Simulation summary

Crystal & Symmetry & Case & Method & Remark & Result & measured \\
\hline
intermetallic Fe3Pt4Ga & Pmmm & - & HISS & - & magnetization M 1.40 μB/atom & - \\
α-ThSi2-type LaSi2 & I4_1/amd & - & DFT-r2SCAN & - & average DOS within approximately ±0.2 eV of the Fermi level 0.434 states/eV per atom & - \\
ScSiTe3 & R-3 & - & HSE06+D3 & - & calculated density 4.890 g/cm3; mean nearest-neighbor separation 2.551 Å; lattice parameter a 6.997 Å; cell parameter along the c axis 21.91 Å; average distance from the Te site to its first coordination shell 2.506 Å & a = 6.996 Å (powder, X-ray diffraction) \\
intermetallic Au2Ag2Ga & Cmcm & - & SG4 & - & average DOS within approximately ±0.2 eV of the Fermi level 0.263 states/eV per atom; total energy with respect to the C2/c structure 47.67 meV per atom & - \\
intermetallic CrPd4Au3 & I4/mmm & ISPIN = 1 & DFT-r2SCAN & doubtful: it includes the strain energy of another functional's geometry & ΔE vs. ferromagnetic start 1845 meV per Cr atom & - \\
CN & Pnnm & external pressure of 16 GPa & DFT (LDA) & - & volume 5.9 Å³/atom & - \\
As4Cd5P2Rb2Zn3 & Fmm2 & with the lattice vectors of Cs2Zn3Cd5P2As4 & DFT-HSE06 & - & calculated energy band gap 0.95 eV & - \\
Sc2IrAgAl4 & Amm2 & -0.5% biaxial strain in the (010) plane & TM & - & average DOS within approximately ±0.2 eV of the Fermi level 0.442 states/eV per atom & - \\
lanthanum niobium oxide (La2Nb2O7) & C2/m & - & MACE-MPA-0 (machine-learned potential) & - & lowest ω_opt(Γ) (< 0 if imaginary) 65.68 1/cm & - \\
vanadium tin platinum selenide (V2SnPt2Se10) & Cm & - & HSE06+D3(BJ) & - & calculated energy band gap 0.00 eV & - \\
TlAuCdS2 & P2/c & - & evGW@r2SCAN & - & calculated energy band gap 1.42 eV & - \\
HfRh6Ga & P4/mmm & - & DFT-r2SCAN & - & average DOS within approximately ±0.2 eV of the Fermi level 0.764 states/eV per atom & - \\
intermetallic Zr2TiAg3 & P4/mmm & with the lattice vectors of Zr2TiZn3 & PBEsol+DMFT & - & largest screened d-shell local moment in the paramagnetic phase 0.648 Bohr magnetons; instantaneous d-shell moment (maximum over sites) 1.780 Bohr magnetons; effective mass enhancement 1.289 & - \\
RuPtP & F-43m & +0.5% biaxial strain in the (110) plane & DFT-PBEsol & - & calculated energy band gap 0.00 eV & - \\
zirconium oxide (Zr5O8) & R-3m & - & DFT-PBEsol & - & calculated energy band gap 0.00 eV & - \\
potassium indium hydride (K2InH5) & P4/mmm & - & DFT-r2SCAN & - & E_form -0.13 eV per atom & - \\
GeO8Zr3 & I-42m & external pressure of 1.5 GPa & MACE-MPA-0+D3(BJ) (machine-learned potential) & - & volume 11.1 Å³/atom & GeO8Zr3 (I-42m) at ambient pressure: volume 10.91 Å³/atom (diffraction) \\
PbGeSeO6 & P312 & +1.5% uniaxial strain along [0001] & N12 & - & volume 12.8 Å³/atom & - \\
Co4P6N12S & I-43m & - & DFT-r2SCAN & not the ground state & highest spin magnetic moment among all atomic sites 2.589 Bohr magnetons & - \\
Sc2SeTe2 & R-3m & - & r2SCAN+rVV10 & - & lattice parameter a 3.995 Å; cell parameter along the c axis 29.79 Å; calculated density 5.130 g/cm3; mean nearest-neighbor separation 2.826 Å & - \\
intermetallic Au5In & P2/m & - & DFT (LDA) & - & E_form -0.09 eV per atom & - \\
zinc gallium aluminum oxide (Zn4GaAlO7) & P6_3/mmc & - & MACE-MPA-0 (machine-learned potential) & - & polycrystalline shear modulus in the Voigt-Reuss-Hill approximation 49.43 GPa; Hill Young's modulus EH 133.9 GPa; C11 215.0 GPa; C12 135.9 GPa; C13 103.1 GPa; C33 269.0 GPa & - \\
C5H5N3O & P-1 & at 4 GPa & MACE-MPA-0+D3(BJ) (machine-learned potential) & without LO-TO splitting & ω_max(Γ) 3530 1/cm & - \\
cesium vanadium chloride (CsVCl6) & R-3m & - & HISS & without LO-TO splitting & ω_max(Γ) 373 1/cm & - \\
Hg3Mg3SSe5 & P3m1 & - & DFT-r2SCAN & - & volume 27.4 Å³/atom & - \\
T′-phase CuLa2O4 & - & strained +1.8% in shear between [001] and [110] & DFT-r2SCAN & - & reflectivity R(λ = 589 nm) 7.603 %; n at 589 nm 1.715; extinction coefficient k at 589 nm 0.231; n at 193 nm 2.390; extinction coefficient k at 193 nm 1.000 & - \\
Hg3MgS2Se2 & R3m & ε_biax = +2% in the (0001) plane & DFT (LDA) & - & elastic strain energy 5.966 meV per atom; average in-plane stress (tensile positive) 1.900 GPa & - \\
C5H5ClIN & P2_1/m & - & rVV10 & doubtful & effective mass of electrons 2.18 m₀ & - \\
intermetallic Lu3Ni2Cd2Ga4 & Pmmn & - & DFT-PBE & - & highest spin magnetic moment among all atomic sites 0.000 Bohr magnetons & - \\
intermetallic Ti4CoCu3 & I4mm & ε_biax = -1.6% in the (001) plane & DFT-HSE06 & - & volume 13.8 Å³/atom & - \\
intermetallic WRu8 & I4/mmm & - & PET-OMat-S (machine-learned potential) & - & bulk modulus 288 GPa & - \\
AsB4BiSb2 & Amm2 & - & DFT-HSE06 & - & calculated minimum direct band gap 1.095 eV; median energy of optical excitations 5.563 eV & - \\